Calculated properties

[LDA] beta-bismuth monoiodide (space group C2/m): mean electron mass = 0.16 m_e; vs lab value: electron mass 0.15 m_e (2.6e+18 carriers per cm³, in the basal plane, Shubnikov-de Haas cyclotron mass)
[r2SCAN+D4] tellurium dibromide (space group P42/mnm), at 1 GPa (remark: doubtful): mean electron mass = 0.49 m_e